Simulation summary

compound, symmetry, system, experiment, method, remark, result
L12 PtFe3, Pm-3m, -, volume 12.97 Å³/atom (diffraction), r2SCANh, -, cell volume per atom 13.3 Å³ per atom
millerite (NiS), -, -, "NiS (NiAs type, P63/mmc): ordered moment 1.7 μB (for Ni, low-temperature phase, approximate)", HSE06+D3, D3 may have made this false, local spin moment on Ni 1.16 μB
BaHgSe2, Pmc21, -, band gap 1.56 eV (optical diffuse reflectance spectroscopy), HSE06+D3, -, theoretical Eg (direct) 1.66 eV
PbAlO4B, Pnma, -, "a = 6.921, b = 5.713, c = 8.021 Å (295 K, powder neutron diffraction, on the paper's own axes)", optB86b-vdW, -, a-axis lattice constant 6.836 Å; cell length b 5.772 Å; unit cell dimension c 8.210 Å
filled skutterudite Fe4LaSb12, -, -, -, r2SCAN+D3, -, cell volume per atom 22.2 Å³ per atom
α-SnSe, -, -, "cohesive energy 619 kJ/mol, or 3.21 eV per atom (heats of formation)", r2SCAN+rVV10, -, E_coh 3.56 eV per atom
Eu2W3O12, C2/c, -, -, BLYP, -, magnetization M 0.71 Bohr magnetons per atom
rock-salt SmTe, Fm-3m, 4f electrons in the valence, "band gap 0.63 eV (cubic, 4f-5d transition)", HSEsol, -, theoretical bandgap 0.11 eV
rock salt RbBr, -, -, a = 6.86 Å, revTPSS, -, a-axis lattice constant 6.999 Å
lanthanum germanide La5Ge3, P6_3/mcm, -, -, PBE+D3, -, cell volume per atom 29.4 Å³ per atom
γ-CsPbI3, Pnma, -, "volume 44.51 Å³/atom (295 K, diffraction)", revPBE+D3, -, cell volume per atom 47.9 Å³ per atom
europium zinc phosphide EuZn2P2, P-3m1, -, -, LAK, -, longitudinal velocity of sound 4.90 km/s; transverse elastic wave velocity 2.92 km/s; θD 350 K
Cr2CdS4 thiospinel, -, -, "ordered moment 3 μB (normal cubic spinel, single crystal, for Cr, 2 K, SQUID magnetometry)", r2SCAN, -, local spin moment on Cr 2.81 μB
SrLiBO3, P2_1/c, -, "a = 6.476, b = 6.684 Å (diffraction, on the paper's own axes)", r2SCANh, -, a-axis lattice constant 6.476 Å; cell length b 6.682 Å; unit cell dimension c 7.677 Å; angle β between lattice vectors a and c 122.74 °
Tl6SeI4, P4/mnc, -, "formation enthalpy -609.7 kJ/mol, or -0.5745 eV/atom (298 K, EMF)", r2SCAN-L, -, enthalpy of formation -0.70 eV per atom
dioptase (CuSiO3·H2O), -, -, -, r2SCAN+D3, -, incompressibility 101 GPa
cubic Mo4GaS8, -, -, -, PBE0, -, theoretical Eg (direct) 1.59 eV
antifluorite Na2O, -, -, "formation enthalpy -99.4 kcal/mol (anti-fluorite, 298 K)", r2SCAN+rVV10, -, enthalpy of formation -1.38 eV per atom
hexagonal ReB2, -, -, -, PBEsol, -, enthalpy of formation -0.47 eV per atom
LuCd4O10B3, Cm, geometry optimized with r2SCAN, -, HSE06 with spin-orbit coupling, -, theoretical Eg (direct) 3.86 eV
full-Heusler SnZrNi2, -, -, "a = 6.27 Å (MnCu2Al type (Heusler), X-ray powder diffraction)", BLYP, -, a-axis lattice constant 6.414 Å
monoclinic CuO, -, -, volume 10.13 Å³/atom (diffraction), r2SCAN+U, -, cell volume per atom 10.6 Å³ per atom
farringtonite (Mg3P2O8), -, -, -, HSE06+D3, -, theoretical bandgap 7.27 eV
zinc blende HgSe, F-43m, -, volume 27.98 Å³/atom (diffraction), optB86b-vdW, -, cell volume per atom 29.8 Å³ per atom